Benchmark for C9H7N7 (Pc)

Volume: calculated: r²SCAN+rVV10 9.33 Å³/atom | experiment: 9.86 Å³/atom (153 K, diffraction)